1. rock-salt CoO: PBE0 (remark: in its own antiferromagnetic order) net spin moment 0.00 Bohr magnetons per atom
2. cubic CeRh$_3$ (space group Pm-3m): r2SCAN+D3 net spin moment 0.00 Bohr magnetons per atom
3. orthorhombic CuFe$_2$S$_3$: DFT-HSE06 (remark: in its own antiferromagnetic order) net spin moment 0.00 Bohr magnetons per atom
4. beta-NaFeO$_2$: optB88-vdW (remark: in its own antiferromagnetic order) net spin moment 0.00 Bohr magnetons per atom; vs experiment: NaFeO2 (R-3m): saturation moment per atom 1.25 μB (in a saturating field, pulsed-field magnetization to 25 T)
5. hexagonal Sc$_5$Ga$_3$ (space group P6$_3$/mcm): HSEsol net spin moment 0.00 Bohr magnetons per atom
6. monoclinic Bi$_3$FeMo$_2$O$_{12}$ (space group C2/c): BLYP (remark: in its own antiferromagnetic order) net spin moment 0.00 Bohr magnetons per atom
7. 1T-VSe2 (space group P-3m1): DFT-PBE (remark: in its own antiferromagnetic order) net spin moment 0.00 Bohr magnetons per atom
8. C14 ScMn2 (space group P63/mmc): optB88-vdW (remark: in its own antiferromagnetic order) net spin moment 0.00 Bohr magnetons per atom
9. CdI2-type VCl$_2$ (space group P-3m1): PBE0 (remark: in its own antiferromagnetic order) net spin moment 0.00 Bohr magnetons per atom
10. Fe2BP3O12 (space group P63/m): revPBE+D3 (remark: D3 may have made this false; in its own antiferromagnetic order) net spin moment 0.00 Bohr magnetons per atom
11. CoNb2O6 (space group Pbcn): HSE06+D3 (remark: D3 may have made this false) net spin moment 0.33 Bohr magnetons per atom
12. half-Heusler TiCoSn: rVV10 net spin moment 0.26 Bohr magnetons per atom; vs experiment: saturation moment per atom 0.119 μB (C1_b half-Heusler)
13. monoclinic K$_3$GdF$_6$ (space group P2$_1$/c): r2SCAN+D4 net spin moment 0.70 Bohr magnetons per atom
14. rock-salt VO (space group Fm-3m): r2SCAN+rVV10 (remark: in its own antiferromagnetic order) net spin moment 0.00 Bohr magnetons per atom
15. hexagonal Zr$_5$Ge$_3$ (space group P6$_3$/mcm): r2SCAN-L net spin moment 0.00 Bohr magnetons per atom
16. Co3CeB2 (space group P6/mmm): PBE+D3 net spin moment 0.00 Bohr magnetons per atom
17. fluorite-type LaH$_2$: vdW-DF2 net spin moment 0.00 Bohr magnetons per atom
18. C15 GdRh$_2$: DFT-PBEsol net spin moment 2.34 Bohr magnetons per atom; vs experiment: saturation moment per atom 2.343 μB (magnetisation in fields up to 50 kOe)
19. C14 Laves phase NbFe$_2$ (space group P6$_3$/mmc): r2SCAN-L (remark: in its own antiferromagnetic order) net spin moment 0.00 Bohr magnetons per atom
20. fayalite (Fe$_2$SiO$_4$): LAK (remark: in its own antiferromagnetic order) net spin moment 0.00 Bohr magnetons per atom
21. clinopyroxene LiCrGe$_2$O$_6$ (space group P2$_1$/c): DFT-PBEsol (remark: in its own antiferromagnetic order) net spin moment 0.00 Bohr magnetons per atom
22. tetragonal La$_5$Si$_3$ (space group I4/mcm): RPBE net spin moment 0.07 Bohr magnetons per atom
23. filled skutterudite CeFe4P12: PBE0 net spin moment 0.00 Bohr magnetons per atom
24. monoclinic Eu$_2$W$_3$O$_{12}$ (space group C2/c): revPBE+D3 (remark: D3 may have made this false) net spin moment 0.71 Bohr magnetons per atom
25. tetragonal Heusler Rh$_2$FeSn: B3LYP net spin moment 1.06 Bohr magnetons per atom; vs experiment: saturation moment per atom 0.76 μB (tetragonally distorted Heusler, from low-field study)
26. fcc Pt: optB88-vdW net spin moment 0.00 Bohr magnetons per atom
27. monoclinic Mo$_2$S$_3$ (space group P2$_1$/m): DFT-HSE06 net spin moment 0.05 Bohr magnetons per atom
28. cubic HgCr$_2$S$_4$ (space group Fd-3m): BLYP net spin moment 0.86 Bohr magnetons per atom; vs experiment: saturation moment per atom 0.764 μB (spinel)
29. chalcopyrite MnGeAs$_2$: optB86b-vdW (remark: in its own antiferromagnetic order) net spin moment 0.00 Bohr magnetons per atom
30. MgCu2-type ZrV$_2$: vdW-DF2 net spin moment 0.00 Bohr magnetons per atom
31. orthopyroxene-type MnGeO$_3$: vdW-DF2 (remark: in its own antiferromagnetic order) net spin moment 0.00 Bohr magnetons per atom
32. TmNi2B2C (space group I4/mmm): HSEsol (remark: 4f moments left out) net spin moment 0.00 Bohr magnetons per atom